First-principles data

Crystal & Symmetry & Case & Method & Remark & Result & expt. \\
\hline
Rh$_{5}$Pt & P-62m & same cell size and shape as Pd$_{5}$Pt & r2SCAN & - & average nearest-neighbor distance ⟨d$_{NN}$⟩ 2.734 Å; mean Rh-site bond distance (CN = 12) 2.770 Å & - \\
KZn4Bi3 & P4/mmm & - & r2SCAN & - & average volume per atom 28.1 Å³ per atom & - \\
W$_{2}$HfVN$_{4}$ & R3m & - & PBEsol & - & net spin moment 0.07 Bohr magnetons per atom & - \\
Sn$_{3}$Se$_{2}$Te & P-3m1 & relaxed from P3m1 & SOGGA & doubtful: it includes the strain energy of another functional's geometry & enthalpy of formation -0.39 eV per atom & - \\
La$_{2}$NiO$_{4}$ & I4/mmm & +4.5% uniaxial deformation along [001] & rMS-RPBEl & not the ground state & density of states within about 0.2 eV of the Fermi energy 0.260 states/eV per atom; spin polarisation near the Fermi level -71.06 %; largest atomic spin magnetic moment 1.529 μ_B & unstrained La2NiO4 (P42/ncm): ordered moment 1.7 μB (for Ni, roughly) \\
CrGa & I4$_{1}$/amd & - & SevenNet-l3i5 (machine-learned potential) & not the ground state & average volume per atom 13.7 Å³ per atom & CrGa (R-3m): volume 13.78 Å³/atom (diffraction) \\
SrOsF$_{6}$ & R-3m & - & PBEsol & - & volumetric mass density 6.099 g cm⁻³; average nearest-neighbor distance ⟨d$_{NN}$⟩ 2.033 Å; a-axis length 7.231 Å; unit-cell edge length c 7.068 Å; mean Sr-site bond distance (CN = 12) 2.713 Å & - \\
Na$_{2}$TlInCl$_{4}$ & Imma & same cell size and shape as Na$_{2}$TlInBr$_{4}$ & HSE06 & - & theoretical minimum direct band gap 4.077 eV & - \\
Mg$_{3}$ZnO$_{4}$ & Cmmm & same cell size and shape as Mg$_{3}$MnO$_{4}$ & r2SCAN+rVV10 & - & conduction-band effective mass 0.32 m0 & - \\
Co$_{3}$Sn$_{2}$Pd$_{2}$Ni & P-4m2 & - & r2SCAN & - & enthalpy of formation -0.03 eV per atom & - \\
4H-GeC & - & -3% uniaxial deformation along [0001] & r2SCAN+D3(BJ)-ATM & - & conduction-band effective mass 0.34 m0 & - \\
ZnS & P6$_{3}$mc & at 10 GPa & HSE06 & - & a-axis length 3.698 Å; unit-cell edge length c 42.32 Å; volumetric mass density 4.518 g cm⁻³; average nearest-neighbor distance ⟨d$_{NN}$⟩ 2.265 Å; minimum distance from Zn to its nearest neighbors 2.265 Å; distance from Zn to its farthest first-shell neighbor 2.270 Å & ZnS (hexagonal, P63mc) at ambient pressure: density 4.09 g/cm³ \\